CsAg2Sb (I4_1/amd, #141) / DFT (r2SCAN) / energy of formation -0.2 eV/atom
HfNiIr2 (P4/mmm) / DFT (r2SCAN) / net moment 0.0 μB/atom
Cu2CdI4 (I-42m) / r²SCAN+rVV10 / energy of formation -0.4 eV/atom
Cs3AsO4 (cesium arsenate) (Pmmn, #59) / DFT-PBE / volume 25 Å³/atom; vs expt.: Cs3AsO4 (Pnma): volume = 23.30 Å³/atom (diffraction)
Co2SiP4S (C2/m, #12) / DFT-PBE / density 4.28 g/cm³ / energy above competing phases 84 meV/atom / cohesive energy 4.44 eV/atom / states at Fermi level 0.04 per eV per atom
LaAgTi2O6 (R32, #155) / hybrid DFT (HSE06) / volume 12 Å³/atom
InOCl (Pmmn) / DFT (r2SCAN) / energy of formation -1.7 eV/atom
Li3U4O12 (P312) / DFT (r2SCAN) (remark: the magnetic order is undecided) / net moment 0.1 μB/atom
Cs3Zr2Br9 (R3m, #160) / r²SCAN+rVV10 / volume 34 Å³/atom
Li2TcCl6 (P-31m) / DFT (r2SCAN) / density 2.92 g/cm³ / energy above competing phases 29 meV/atom / cohesive energy 3.35 eV/atom
C2N4S2 (C2/m) / DFT (r2SCAN) / net moment 0.0 μB/atom
TiVC2 (R-3m, #166), compare: mixture / BEEF-vdW against the same mixture / energy in BEEF-vdW above the mixture of its competing phases 28 meV per atom